DFT results

Q: What does HSE06@PBE give for GeSi₁₁ (space group #8) (+3.6% (001) biaxial strain, out-of-plane dimension fixed)?
A: The computed minimum direct band gap is 1.413 eV.

Task: estimate the HSE06@PBE result for Mg3CdZn2S6 (space group P3m1).
Answer: computed minimum direct band gap 2.866 eV

Q: What does DFT (LDA) give for GaInN2 (space group P3m1) (at 0.5 GPa)?
A: The computed minimum direct band gap is 0.203 eV.
In the lab, In0.5Ga0.5N (alloy, wurtzite, P63mc) shows a band gap of 1.75 eV (film, 295 K, optical absorption).

Q: What does HSE06@PBE give for t-HfO₂?
A: The computed minimum direct band gap is 6.571 eV.
Experimentally, HfO2 (monoclinic, P21/c) has a smallest direct gap of 5.61 eV (powder, 300 K, diffuse reflectance).

Task: estimate the GLLB-SC result for Ti₅SiN₈ (space group #216) (with the lattice vectors of Ge₅SiN₈).
Answer: computed minimum direct band gap 1.394 eV

Q: What does PBE0 give for ScY₃O₆ (space group #146)?
A: The computed minimum direct band gap is 6.908 eV.

Task: estimate the DFT-PBE result for ordered Cd₀.₂₅Zn₀.₇₅S (space group #156).
Answer: computed minimum direct band gap 1.485 eV
As measured, Cd0.25Zn0.75S (alloy, P63mc) has a band gap of 3.2 eV (film, optical absorption).

Task: estimate the HSE06@PBE result for Y₅LaO₉ (space group #8) ((001) in-plane biaxial strain of -0.8%).
Answer: computed minimum direct band gap 5.748 eV

Q: What does PBE+D3(BJ) give for ordered HfS₀.₅Se₁.₅ (space group #164) (P-3m1 ordered phase, 25% dissimilar pairs)?
A: The computed minimum direct band gap is 1.162 eV.
When HfS0.5Se1.5 (alloy, P-3m1) is measured, the band gap is 1.35 eV (300 K, optical absorption edge).

Task: estimate the r2SCAN+rVV10 result for GeBi₂Sb₂I₂ (space group #166) ((0001) in-plane biaxial strain of -1.6%).
Answer: computed minimum direct band gap 0.161 eV

Q: What does HSE06@PBE give for CdLiPO₄ (space group #82)?
A: The computed minimum direct band gap is 5.461 eV.

Task: estimate the LDA (VWN) result for half-Heusler BiNiY (space group #216) ((001) in-plane biaxial strain of +1.5%) (remark: doubtful: the gap is so narrow that the bands may be crossed or inverted).
Answer: computed minimum direct band gap 0.419 eV